DFT results

Ca$_{3}$PN$_{3}$ (P4/mmm)
functional: HSEsol
calculated energy gap: 0.00 eV

ordered Pb$_{2}$HgSe$_{2}$Te$_{0.5}$S$_{0.5}$ (Cm)
functional: HSE06 hybrid DFT
calculated energy gap: 0.59 eV

W$_{3}$Hf$_{2}$Ta (P4/mmm), lattice fixed to that of TaNb$_{2}$W$_{3}$
functional: HSE06 hybrid DFT
calculated energy gap: 0.00 eV

WCaO$_{4}$ (I4$_{1}$/a), uniaxial strain ∥ [001]: +1.5%
functional: DD-RSH-CAM
calculated energy gap: 7.53 eV

ordered Mg$_{0.4}$Cd$_{0.6}$Se$_{0.4}$Te$_{0.6}$ (Imm2)
functional: HSE06 hybrid DFT
calculated energy gap: 1.91 eV

SnSSe (P-3m1)
functional: vdW-DF3-opt2
calculated energy gap: 0.72 eV
experiment: SnSSe (alloy, P-3m1): band gap 1.59 eV (nanostructure, diffuse reflectance)

VNbCo$_{2}$ (P4/mmm)
functional: AM05
calculated energy gap: 0.00 eV

Sn$_{2}$La (P$\bar{3}$m1)
functional: SG4
calculated energy gap: 0.00 eV

Al$_{5}$InAsSb$_{5}$ (P3m1), at p = 1.5 GPa
functional: B1WC
calculated energy gap: 1.42 eV

PtLaZn (P4/nmm)
functional: MS-PBEl
calculated energy gap: 0.00 eV

wurtzite BeO (P63mc)
functional: rMS-RPBEl
calculated energy gap: 7.80 eV
experiment: band gap 10.6 eV (wurtzite)

In$_{2}$SSe$_{2}$ (I4$_{1}$md)
functional: HSE06 hybrid DFT
calculated energy gap: 2.35 eV

LiCuGa2Se4 (I-42m), +1% uniaxial strain along [100], other dimensions held
functional: r2SCAN meta-GGA
calculated energy gap: 0.83 eV

InBiF$_{6}$ (R$\bar{3}$)
functional: DD-r2SCANH+SOC
calculated energy gap: 7.62 eV

AuRhNb$_{6}$ (Pm$\bar{3}$)
functional: HSE12
calculated energy gap: 0.00 eV

AlCu$_{2}$Sc$_{3}$ (P4/mmm)
functional: r2SCAN meta-GGA
calculated energy gap: 0.00 eV

GaSc$_{3}$C (P6$_{3}$/mmc)
functional: DFT-LDA
calculated energy gap: 0.00 eV

InKO$_{2}$ (P6$_{3}$/mmc)
functional: DFT-LDA
calculated energy gap: 2.39 eV

Sn$_{3}$Rh$_{4}$Nb$_{4}$Sb (P$\bar{4}$3m), +1% (111) biaxial strain
functional: HSE03
calculated energy gap: 0.00 eV

L12 Pd$_{3}$Pt
functional: DFT-LDA
calculated energy gap: 0.00 eV

AuNbTa (P4/nmm), lattice fixed to that of TaNbPd
functional: r2SCAN+SOC
calculated energy gap: 0.00 eV

RuOF (P3m1)
functional: HSE06 hybrid DFT
calculated energy gap: 0.99 eV

ordered Ta$_{0.5}$Nb$_{0.5}$Bi (Pmm2), +1% (010) biaxial strain
functional: rev-vdW-DF2
calculated energy gap: 0.00 eV

ordered In$_{0.6}$Ga$_{0.4}$P$_{0.4}$Sb$_{0.6}$ (R3m)
functional: HISS
calculated energy gap: 0.00 eV

Au$_{3}$Sr$_{2}$Si (R$\bar{3}$m)
functional: HSE06 hybrid DFT
calculated energy gap: 0.00 eV

Bi$_{2}$O$_{2}$S (Pnnm)
functional: HSE06 hybrid DFT
calculated energy gap: 1.59 eV

ZnBe$_{3}$Se$_{4}$ (P$\bar{4}$3m), at p = 7.5 GPa
functional: HSE06 hybrid DFT
calculated energy gap: 3.38 eV

Cs$_{2}$Te$_{5}$ (C2/m), lattice fixed to that of Rb$_{2}$Te$_{5}$
functional: HSE06 hybrid DFT
calculated energy gap: 0.99 eV

ordered Zn$_{0.5}$Cd$_{0.5}$Se (P3m1), 4:4 superlattice
functional: DD-RSH-CAM
calculated energy gap: 2.12 eV
experiment: Zn0.5Cd0.5Se (alloy, F-43m): band gap 2.1 eV (experimental value quoted from Adachi's 2009 compilation)

GaNiPdHf (F$\bar{4}$3m)
functional: HISS
calculated energy gap: 0.00 eV

ZrPtNiCu (Pmmm)
functional: r2SCAN meta-GGA
calculated energy gap: 0.00 eV

Hf3Fe2Ni (P4/mmm), +3% uniaxial strain along [100], other dimensions held
functional: r2SCAN meta-GGA
calculated energy gap: 0.00 eV